DFT (PBEsol) run on TaMo₄N₅ in Amm2 finished: atomic volume = 10.0 A^3/atom
MACE-MPA-0 (machine-learned potential) run on Sr2Ag4Ga2SnSi in C2 finished: atomic volume = 23.0 A^3/atom
evGW@r2SCAN run on Sc2InAlN4 in Pm, +1.5% biaxial strain in the (010) plane finished: theoretical lowest direct bandgap = 3.152 eV
rev-vdW-DF2 run on AlBN₂ in Pm finished: theoretical lowest direct bandgap = 3.067 eV
DFT (r2SCAN) run on Cu₂CdSiS₂TeSe in P1 finished: electron effective mass m* = 0.16 m_e
PET-OMat-S (machine-learned potential) run on SbGa₃P₃As in R3m finished: heat of formation = -0.17 eV per atom
WC run on Lu₄SiGe₃O₁₄ in R3̄m (remark: doubtful: it includes the strain energy of another functional's geometry) finished: heat of formation = -2.90 eV per atom
r2SCAN+D3(BJ)-ATM run on Na₂SnTeO₆ in R3, uniaxial strain ε = +2% along [0001] finished: atomic volume = 13.1 A^3/atom; vs measured: unstrained Na2SnTeO6 (P21/c): volume = 11.35 Å³/atom (diffraction)
DFT (PBEsol) run on CuIn2PSe2 in I-4m2, at 8 GPa finished: lowest q = 0 optical phonon frequency ν_opt (minus sign if imaginary) = 25.36 cm^-1
DFT (PBEsol) run on YScCTe in P63mc finished: C33 = 182.3 GPa, C44 = 73.03 GPa, Poisson's ratio (Voigt–Reuss–Hill average) = 0.254, aggregate compressional wave velocity V_P = 5.541 km s⁻¹, polycrystalline shear wave velocity = 3.184 km s⁻¹, elastic Debye temperature θ_D = 390.6 K
hybrid DFT (HSE06) run on CoNi2Pt3Cu6 in C2/m finished: theoretical band-gap energy = 0.00 eV
DFT (PBEsol) run on MoV4 in I4/m, on the lattice of MoFe4 (remark: without LO-TO splitting) finished: highest Γ-point phonon frequency = 338 cm^-1